Simulation summary

InAuAgSb in P3m1 by r2SCAN meta-GGA => density of states within about 0.2 eV of the Fermi level 0.328 states/eV per atom, mean Fermi velocity 9.574 10⁵ m/s
body-centered cubic molybdenum, +1.6% biaxial strain parallel to (001) by DFT (PBEsol) => density of states within about 0.2 eV of the Fermi level 0.632 states/eV per atom, mean Fermi velocity 7.784 10⁵ m/s, Drude plasma energy (mean over directions) 8.575 eV, Drude plasma energy (in the basal plane) 8.519 eV, Drude plasma energy (along c) 8.684 eV, resistivity times mean free path, ρλ (mean over directions) 6.054 10⁻¹⁶ Ω m² [expt.: Mo (Im-3m): product of resistivity and mean free path = 6.2 10⁻¹⁶ Ω m² (film, 295 K, by Fuchs' model, Fuchs-Sondheimer fit of resistivity against thickness); unstrained Mo (Im-3m): plasma energy = 7.2 eV (295 K, Drude fit), plasma energy = 7.46 eV (by Drude fit to optical constants), plasma energy = 5.78 eV (from infrared Drude fit, optical)]
GaNb₃ in Pm-3n, with the lattice vectors of Mo₃Ga by r2SCAN meta-GGA => density of states within about 0.2 eV of the Fermi level 1.107 states/eV per atom
L21 AlPd₂Sc by r2SCAN meta-GGA => density of states within about 0.2 eV of the Fermi level 0.448 states/eV per atom, mean Fermi velocity 6.727 10⁵ m/s